ordered W0.5Mo0.5IrCo2 in Amm2, +0.5% biaxial strain in the (001) plane by MACE-MPA-0 (machine-learned potential) => strain energy 1.119 meV per atom, mean in-plane normal stress in the tension-positive convention 2.786 GPa
BaPrAlO4 in I4mm by ωB97X => total magnetic moment per atom 0.29 μB per atom
ordered HgSe0.75S0.25 in P-43m by SevenNet-0 (machine-learned potential) => polycrystalline shear modulus in the Voigt-Reuss-Hill approximation 8.00 GPa, isotropic Young's modulus in the Voigt–Reuss–Hill (VRH) scheme 22.61 GPa, elastic tensor component C11 50.87 GPa, elastic tensor component C12 39.29 GPa, elastic tensor component C44 9.94 GPa, Hill-averaged Poisson ratio 0.413
BaAu2SnSeO3 in P1 by DFT (PBEsol) => volume per atom 20.8 Å³/atom
GeSc2Se4, 2D sheet by GW (G0W0 from r2SCAN) => computed VBM–CBM gap 1.34 eV
W3Se3S2Te in Cm, +6.75% shear strain between [100] and [010] by vdW-DF-cx => hole conductivity effective mass (directional harmonic mean) 0.866 m0
C40 vanadium disilicide in P6422 by r2SCAN meta-GGA => density of electronic states g(E) within roughly 0.2 eV on either side of the Fermi level 0.545 states/eV per atom, polycrystalline shear modulus in the Voigt-Reuss-Hill approximation 162.5 GPa, isotropic Young's modulus in the Voigt–Reuss–Hill (VRH) scheme 378.9 GPa, elastic tensor component C11 399.5 GPa, elastic tensor component C12 57.06 GPa, elastic tensor component C13 80.06 GPa; vs observed: shear modulus 147.9 GPa (single crystal, Hill average of measured single-crystal elastic constants), Young's modulus 342.6 GPa (single crystal, Hill average of measured single-crystal elastic constants), C11 357.8 GPa (experimental value quoted from Chu et al. 1996), C12 50.6 GPa (experimental value quoted from Chu et al. 1996), C13 68.1 GPa (experimental value quoted from Chu et al. 1996)
molybdenum(IV) selenide in P-6m2, at 2 GPa by LDA (VWN) => me* 0.55 m0; vs observed: MoSe2 (1H monolayer, P63/mmc): electron mass 0.8 m_e (monolayer, temperature dependence of Shubnikov-de Haas oscillation amplitude)